Computed values

Task: estimate the r2SCAN result for LiTl [Pm-3m].
Answer: ΔH<sub>f</sub> -0.25 eV/atom
As measured, it has a formation enthalpy of -53.6 kJ/mol (β-brass type, 298 K).

Q: What does r2SCAN0 give for Sc<sub>8</sub>TcSi<sub>7</sub>O<sub>28</sub> [Cm] (remark: the magnetic order is undecided)?
A: The net magnetization is 0.02 μB/atom.

Task: estimate the HSE06, as a correction to r2SCAN+rVV10 result for the (010) face of Mg<sub>4</sub>Te<sub>3</sub>S [Pmm2] (remark: from the mean of two faces 0.5 eV apart).
Answer: HSE06 ionization potential 6.12 eV and EA (HSE06, most stable surface) 3.43 eV

Task: estimate the r2SCAN result for the (101) surface plane of Ce-Pd-Au compound CePd7Au4 [P-1].
Answer: surface energy γ 1.18 J/m²

Q: What does r2SCAN+rVV10 give for La<sub>3</sub>Re<sub>2</sub>O<sub>9</sub> [P-1]?
A: The shear modulus μ is 63 GPa and the Young's modulus E is 167 GPa.

Q: What does HSE06 give for Ga<sub>2</sub>TeSe [P-6m2]?
A: The calculated energy band gap is 0.98 eV.
Measurements on GaTe0.5Se0.5 (alloy, monoclinic, C2/m) find a band gap of 1.8 eV (nanostructure, photoluminescence).

Q: What does HSE06 give for MgAsS<sub>3</sub> [C2/m]?
A: The calculated energy band gap is 3.17 eV.

Task: estimate the r2SCAN+rVV10 result for SrGdBi [I4/mmm].
Answer: Wulff shape elongation 1, particle flatness (Wulff model) 1.44, fraction of the Wulff shape covered by the predominant {hkl} family 48 %, mean specific surface energy of the Wulff polyhedron 0.65 J/m², nanoparticle formation energy (size 5 nm) -0.719 eV/atom and sphericity of the Wulff shape 0.89

Q: What does HSE06 give for Tm<sub>4</sub>N<sub>3</sub>S [R-3m] (remark: 4f levels left out)?
A: The calculated energy band gap is 0.00 eV.

Task: estimate the harmonic phonons (r2SCAN, with PBEsol+U's Born charges) result for Ti2Si2O7 [C2/m].
Answer: frequency of the lowest-lying optic mode at the Brillouin-zone centre (r²SCAN, imaginary taken as negative) 122 cm^-1, highest Γ-point phonon frequency without LO-TO splitting (r2SCAN) 1185 cm^-1, ω<sub>min</sub> at cell-doubling q-points (r2SCAN, negative if imaginary) 84 cm^-1, most negative vibrational frequency with the r2SCAN meta-GGA (0 if all frequencies are real) 0 cm^-1, highest r2SCAN phonon frequency 1250 cm^-1 and average phonon frequency (r2SCAN) 477 cm^-1

Task: estimate the r2SCAN result for FeCo<sub>6</sub>Ge<sub>3</sub> [P2<sub>1</sub>/m].
Answer: maximum local magnetic moment 3.14 μ_B, magnetization 1.16 T, absolute value of the spin polarization at E<sub>F</sub> 12 % and magnetic energy difference ΔE = E<sub>other</sub> − E<sub>FM</sub> (lowest-energy other order) 41 meV per magnetic atom

Q: What does RPBE give for the (011) face of Np<sub>2</sub>IrZnGe<sub>2</sub> [Pmc2<sub>1</sub>] (remark: relaxed again to a c axis 10% shorter than its try's)?
A: The CO adsorption energy (RPBE) is -1.482 eV.

Q: What does r2SCAN give for Sc2Zr5O13 [R3]?
A: The net magnetization is 0.00 μB/atom.

Q: What does r2SCAN give for half-Heusler LiMgSb?
A: The bulk modulus is 40 GPa.

Task: estimate the r2SCAN result for the (001) surface of Ni3Sn [Pmmn] (no spin).
Answer: surface energy γ 1.44 J/m²

Task: estimate the r2SCAN+rVV10 result for paraelectric LiNbO<sub>3</sub>.
Answer: DOS effective mass of electrons m<sub>de</sub> 2.51 m0, hole DOS mass 7.42 m0, closest approach in energy of the next band to the lowest conduction band in the vicinity of the CBM 0.00 eV, electron effective mass in the lightest direction 0.51 m0, maximum directional electron effective mass 0.76 m0 and absolute CBM offset between spin channels 0.00 eV